DFT results

Within PBEsol+SOC, Ce6Ga2ON [Fm-3m, #225] is found to have a maximum spin magnetic moment on a single atom of 0.461 Bohr magnetons, a maximum on-site orbital magnetic moment (absolute value) of 0.234 Bohr magnetons and an enthalpy of mixing ΔH_mix from the Pm-3m end members Ce3GaN and Ce3GaO of -8.648 meV atom⁻¹. PbSnO3 [R-3c, #167] was studied in PBEsol, where its lowest ω_opt(Γ) (< 0 if imaginary) equals -71.09 cm⁻¹, its average high-frequency dielectric constant equals 6.332, its directionally averaged long-wavelength refractive index equals 2.516 and its birefringence Δn (n_e − n_o) equals -0.042. Within HSE06, Bi2O2Se [I4/mmm, #139] (+2% biaxial strain in the (100) plane) is found to have a volume per atom of 18.9 Å³/atom. When unstrained Bi2O2Se (I4/mmm) is measured, the volume is 18.49 Å³/atom (diffraction). PbCd2SeS2 [Cm, #8] was studied in r2SCAN, where its ΔH_f equals -0.67 eV per atom.